DFT results

DFT (PBE) predicts that In3GaSbAs3 (space group R3m) (biaxially strained by +1% in the (0001) plane) has a lattice constant a of 4.429 Å, a lattice constant c of 42.65 Å, a density of 5.231 g/cm³, a mean distance to the nearest neighbour of 2.640 Å, a shortest distance from As to its first shell of neighbours of 2.494 Å and a longest distance from As to its first shell of neighbours of 2.701 Å.
DFT (PBEsol) predicts that Sr2RuSnO6 (space group C2/m) (+1.5% [010]/[001] shear strain) has a density of states within about 0.2 eV of the Fermi level of 0.489 states/eV per atom, a spin polarisation near the Fermi level of -99.28 %, a largest spin moment on one atom of 1.372 μB, an energy relative to the unstrained cell of 0.407 meV/atom and a shear stress of 0.654 GPa.
PBE+D3(BJ) predicts that TiMoSe4 (space group P-6m2) (-0.75% [0001] uniaxial strain) has a lattice constant a of 3.357 Å, a lattice constant c of 12.41 Å, a density of 6.303 g/cm³, a mean distance to the nearest neighbour of 2.538 Å, a shortest distance from Mo to its first shell of neighbours of 2.541 Å and a longest distance from Mo to its first shell of neighbours of 2.541 Å.
DFT (PBEsol) gives PdCdSi (space group Fmmm) a lattice constant a of 5.468 Å, a lattice constant b of 7.932 Å, a lattice constant c of 9.219 Å, a density of 8.204 g/cm³, a mean distance to the nearest neighbour of 2.643 Å and a shortest distance from Pd to its first shell of neighbours of 2.595 Å.
DFT (r2SCAN) gives Ge2Si4C (space group Cm) (biaxially strained by -3% in the (010) plane) a density of states within about 0.4 eV of the Fermi level of 0.065 states/eV per atom.
DFT (r2SCAN) gives TiSiC2 (space group Cm) (biaxially strained by +1.2% in the (001) plane) a hole mass (harmonic mean over directions) of 0.922 m_e.
Experiment gives CaTiO3 (Pnma) a volume of 11.17 Å³/atom (diffraction). DFT (PBEsol) predicts that cubic CaTiO3 (space group Pm-3m) has a volume of 11.4 Å³ per atom.
DFT (PBE) predicts that Sr3Co11B4 (space group P6/mmm) has a largest spin moment on one atom of 1.830 μB.
DFT (LDA) predicts that Mg2PbGeO4 (space group Cm) (remark: doubtful: the cell isn't fully relaxed) has a mean electron effective mass of 0.42 electron masses.
rVV10 gives cubic lead hafnate (space group Pm-3m) a shear modulus (Hill average) of 88.11 GPa, a Young's modulus (Hill average) of 225.1 GPa, an elastic constant C11 of 325.8 GPa, an elastic constant C12 of 89.68 GPa and an elastic constant C44 of 72.33 GPa.
DFT (PBEsol) gives Na4Mn4PAs3 (space group Pmm2) a lattice constant a of 3.768 Å, a lattice constant b of 7.548 Å, a lattice constant c of 7.245 Å, a density of 4.572 g/cm³ and a mean distance to the nearest neighbour of 2.518 Å.
DFT (LDA) predicts that MoSeTe (space group P63mc) (biaxially strained by +1.6% in the (0001) plane) has a volume of 22.1 Å³ per atom.
DFT (r2SCAN) predicts that Sn3SiO8 (space group C2/m) (+1% biaxial strain in the (001) plane) has a volume of 11.0 Å³ per atom.
PET-OMat-S (machine-learned potential) gives Ti3ZrNb2N6 (space group P3m1) a volume of 10.5 Å³ per atom.
DFT (PBE) predicts that LiAg7 (space group Fm-3m) has a volume of 17.5 Å³ per atom.
PET-OMat-S (machine-learned potential) predicts that MnSe (space group P63/mmc) (-0.5% uniaxial strain along [0001]) (remark: without LO-TO splitting) has a highest zone-center phonon frequency of 188 cm⁻¹.
rSCAN predicts that tungsten trisulfide (space group P6/mmm) has a density of states within about 0.4 eV of the Fermi level of 0.502 states/eV per atom.
DFT (LDA) gives Ge2SbGaS5 (space group P3m1) (remark: doubtful: the gap is so narrow that the bands may be inverted) a mean electron effective mass of 0.26 electron masses.
DFT (PBEsol) gives Ag2CuSn (space group Pmn21) a density of states within about 0.2 eV of the Fermi level of 0.270 states/eV per atom.
DFT (PBEsol) gives In3ClBr2 (space group P-6m2) (remark: doubtful) a lattice constant a of 4.308 Å and a lattice constant c of 12.14 Å.
AM05 gives wurtzite manganese(II) oxide (spin-restricted) a density of states within about 0.4 eV of the Fermi level of 0.803 states/eV per atom.
r²SCAN+D4 predicts that Mg5Zn2O7 (space group C2/m) ([010] axis strained by +4.5%, remaining dimensions unchanged) has a calculated band gap of 3.58 eV.
As measured, ZnF2 (P42/mnm) has a band gap of 7.0 eV. GW (G₀W₀@PBE) predicts that rutile-type zinc fluoride has a calculated band gap of 6.86 eV.
r²SCAN+rVV10 predicts that GeSn2C3 (space group P3m1) (remark: doubtful: it includes the strain energy of another functional's geometry) has a formation energy of 1.14 eV per atom.